Calculated properties

With SevenNet-l3i5 (machine-learned potential), we obtain for Mg4ZrSiO8 [C2/m] a volume of 11.1 Å³/atom. With PBE+D3, we obtain for Cd2SeTe [P3m1] (+0.8% biaxial strain in the (0001) plane) an energy relative to the unstrained cell of 0.868 meV/atom and a mean in-plane stress, positive in tension of 0.541 GPa. With LDA, we obtain for a sheet of Mo2SeTe3 (remark: doubtful) an ionization energy of 5.37 eV. Calculations on Pb2ZrHfO6 [R3m] (+1.6% uniaxial strain along [0001], other dimensions held) with HSE06@PBE (remark: doubtful: the step to a band edge, which was taken from another method's bands, may not hold here) yield a calculated band gap of 4.44 eV. With PET-OMat-S (machine-learned potential), we obtain for PdInSn2 [P-3m1] a bulk modulus of 53 GPa. Calculations on Sc2GaAl3N6 [Cm] with SevenNet-l3i5 (machine-learned potential) yield a shear modulus (Hill average) of 69.72 GPa, a Young's modulus (Hill average) of 183.4 GPa, a Poisson's ratio (Hill average) of 0.316, a longitudinal speed of sound in a polycrystal of 8.341 km/s, a transverse speed of sound in a polycrystal of 4.330 km/s and an elastic Debye temperature of 628.8 K. With rVV10, we obtain for CuSe (copper(II) selenide) [Fm-3m] (remark: doubtful: it includes the strain energy of another functional's geometry) an energy relative to the P63/mmc structure of 81.61 meV/atom. Calculations on In2O3 (indium oxide) [P3121] (-0.5% biaxial strain in the (11-20) plane) with r2SCAN yield a lattice constant a of 5.351 Å, a lattice constant c of 7.353 Å, a density of 7.549 g/cm³, a mean distance to the nearest neighbour of 2.137 Å, a shortest distance from O to its first shell of neighbours of 2.118 Å and a longest distance from O to its first shell of neighbours of 2.239 Å. Measurements on unstrained In2O3 (cubic, Ia-3) find a density of 7.12 g/cm³. Calculations on AlBN2 [Cm] (-0.5% biaxial strain in the (001) plane) with HSE06@PBE yield a calculated band gap of 3.62 eV. Calculations on Nb5C6 [P63/mcm] with PBEsol yield a volume of 11.7 Å³/atom. With PBEsol, we obtain for TaNbTiN3 [P-62m] a volume of 10.9 Å³/atom. Calculations on CoNi3 [I4/mmm] (+2% uniaxial strain along [001]) with PBEsol yield a density of states within about 0.2 eV of the Fermi level of 1.262 states/eV per atom, a mean Fermi velocity of 2.639 10⁵ m/s, a spin polarisation near the Fermi level of -73.92 %, a largest spin moment on one atom of 1.734 μB, an energy relative to the unstrained cell of 2.370 meV/atom and a uniaxial stress, positive in tension of 4.022 GPa. Measurements on unstrained CoNi3 (alloy, Fm-3m) find an ordered moment of 1.9 μB (for Co, neutron diffuse scattering).